Simulation summary

Q: What does HSE give for rhombohedral HfSeH$_{2}$ in R3m (-0.75% biaxial strain in the (0001) plane)?
A: The atomic volume is 12 Å³ per atom.

Q: What does GGA-PBEsol give for Ba4Tl3InSb4 in Cm?
A: The atomic volume is 37 Å³ per atom.

Task: estimate the PET-OMat-S (machine-learned potential) result for rhombohedral Rh$_{4}$SiP in R-3m.
Answer: atomic volume 14 Å³ per atom

Q: What does r2SCAN+D4 give for Sr4BiTe2Br in I4/mmm?
A: The atomic volume is 37 Å³ per atom.

Task: estimate the HSE result for trigonal Mg$_{3}$Cd$_{2}$HgTe$_{6}$ in P3m1.
Answer: atomic volume 35 Å³ per atom

Task: estimate the GFN1-xTB (tight binding) result for tetragonal Ge$_{13}$C in I-4m2.
Answer: atomic volume 22 Å³ per atom

Task: estimate the r²SCAN result for trigonal Li$_{2}$Ta$_{2}$SeS$_{3}$ in P3m1.
Answer: atomic volume 16 Å³ per atom

Q: What does GGA-PBEsol give for tetragonal CuAgB$_{2}$S$_{4}$ in I-4?
A: The atomic volume is 15 Å³ per atom.

Experiment gives unstrained TiSe (P63/mmc) a volume of 17.06 Å³/atom (diffraction).
Q: What does LDA give for TiSe in P63/mmc (+1% uniaxial strain along [0001])?
A: The atomic volume is 17 Å³ per atom.

Q: What does HSE give for monoclinic K$_{2}$SnCd$_{2}$Te$_{4}$ in C2/m?
A: The atomic volume is 36 Å³ per atom.

Q: What does optB88-vdW give for tetragonal Ru$_{4}$PtAl$_{5}$ in P4/mmm?
A: The atomic volume is 14 Å³ per atom.

Task: estimate the PET-MAD-S 1.6 (machine-learned potential) result for Ra2SrBr6 in P-62m.
Answer: atomic volume 34 Å³ per atom